Calculated properties

Calculations on wurtzite CdTe [P6_3mc] (+1% isotropic strain within the (11-20) plane) with TASK yield a computed Eg^dir of 1.859 eV. Experimentally, CdTe (P63mc) has a band gap of 1.47 eV (film, UV-Vis absorption). Calculations on Ag5YBa2S6 [C2/m] (biaxially strained by +1% in the (010) plane, cell otherwise fixed) with HSE06 hybrid DFT yield a computed Eg^dir of 2.342 eV. Calculations on Pt2P3N [P2_1] (under uniaxial strain of -4.5% in the [010] direction, other dimensions fixed) with PBE0 yield a computed Eg^dir of 2.090 eV. Calculations on Pb2Cd2S3Se [R-3m] with GGA-PBEsol yield a computed Eg^dir of 0.695 eV. Calculations on ScI3 [R-3] (+1.5% isotropic strain within the (0001) plane) with r2SCAN meta-GGA yield a computed Eg^dir of 2.579 eV. Calculations on Rb2SeBr4 [I4/mmm] with SG4 yield a computed Eg^dir of 1.965 eV. With PBE0, we obtain for ordered AlP0.6As0.4 [I-4m2] a computed Eg^dir of 3.030 eV. Calculations on KNaSe [R-3m] with SCAN yield a computed Eg^dir of 1.962 eV. With DD-PBE0, we obtain for InAl3Sb4 [P-43m] a computed Eg^dir of 1.289 eV. With r2SCAN meta-GGA, we obtain for Ga3AlP2As2 [Pmm2] a computed Eg^dir of 1.714 eV. With HISS+SOC, we obtain for GaAlIn2B2N6 [P1] (at 1.5 GPa) a computed Eg^dir of 3.979 eV. With MS0, we obtain for calcite CaCO3 (at 8 GPa) a computed Eg^dir of 6.048 eV. Calculations on PbSrNa2I6 [R3] with HSE06 hybrid DFT yield a computed Eg^dir of 4.232 eV. With GW (G0W0 from r²SCAN), we obtain for Zn3SeTe2 [P6_3mc] a computed Eg^dir of 1.786 eV. With DFT-LDA, we obtain for Zr3SeS5 [R3] (-1% isotropic strain within the (0001) plane) a computed Eg^dir of 1.172 eV. With PBE0+SOC, we obtain for Mg3Hg4Se2Te5 [R3m] a computed Eg^dir of 0.608 eV. With HSEsol, we obtain for wolframite-type MgMoO4 [P2/c] a computed Eg^dir of 3.913 eV. In experiments on MgMoO4 (C2/m), the band gap is 4.97 eV (single crystal, optical absorption edge). Calculations on InCaSCl [R3m] with DD-PBE0 yield a computed Eg^dir of 3.708 eV. With PBEsol+D3(BJ), we obtain for PbGeO4 [I-4m2] (in the unit cell of SnGeO4) a computed Eg^dir of 1.266 eV. With WC, we obtain for rutile-type CaBr2 [P4_2/mnm] a computed Eg^dir of 4.122 eV. With HSE12, we obtain for GaCdAsS [R3m] (+1% isotropic strain within the (0001) plane) a computed Eg^dir of 1.633 eV. With DD-r²SCANH+SOC, we obtain for Sc2Se3 [R-3c] a computed Eg^dir of 2.095 eV. As measured, Sc2Se3 (Fddd) has a band gap of 2.13 eV. Calculations on MgSO4 [F-43m] with r²SCAN+D4 yield a computed Eg^dir of 6.089 eV. With GGA-PBEsol, we obtain for TlSb2O4Br [P4/mmm] a computed Eg^dir of 1.706 eV.